Calculated properties

Calculations on anti-CdCl2-type Cs2O (-2.25% equibiaxial strain in (0001)) with PBEsol yield a perpendicular strain ε⊥ along the (0001) normal of 2.392 %.
With PBE, we obtain for SnGe [P6_3mc] (under uniaxial strain of +2.4% in the [0001] direction, other dimensions fixed) a calculated bandgap energy of 0.00 eV.
Calculations on InAl2GaO6 [Cm] (+2% equibiaxial strain in (001)) with MACE-MPA-0 (machine-learned potential) yield a cell volume per atom of 11.2 Å³/atom.
With PBEsol, we obtain for Cd2MgS3 [P3m1] a calculated bandgap energy of 1.50 eV.
Calculations on V3HfSi4 [Pm] with PET-OMat-S (machine-learned potential) yield a cell volume per atom of 14.2 Å³/atom.
With r2SCAN, we obtain for VTi2CrC4 [C2/m] (+1.6% biaxial strain in (100), no Poisson relaxation) a mean nearest-neighbour distance of 2.111 Å, a smallest first-neighbour distance of titanium of 2.156 Å and a distance from Ti to its farthest first-shell neighbor of 2.161 Å.
Calculations on AlIn3B2N6 [Cm] (at p = 10 GPa) with PBE0@PBE yield a calculated minimum vertical band gap of 2.508 eV.
Calculations on RbAsF6 [R-3] with PBEsol yield a cell volume per atom of 15.4 Å³/atom.
With PBE, we obtain for GaIn2P3 [Imm2] a calculated minimum vertical band gap of 0.899 eV.
Calculations on NbZr2GeO8 [Pmm2] with PBEsol yield a D_calc of 6.106 g/cm^3, a mean nearest-neighbour distance of 2.003 Å, an a of 3.506 Å, a length of lattice vector b of 3.546 Å, a lattice constant c of 10.41 Å and an average distance from the Nb site to its 4 nearest neighbors of 1.981 Å.
Calculations on MnFeNi2P2 [Pmn21] (+1% uniaxial strain along [100]) with PBE yield a calculated bandgap energy of 0.00 eV.
With PET-OMat-S (machine-learned potential), we obtain for Ni3B [Pnma] a cell volume per atom of 9.4 Å³/atom. Experimentally, it has a volume of 9.48 Å³/atom (293 K, diffraction).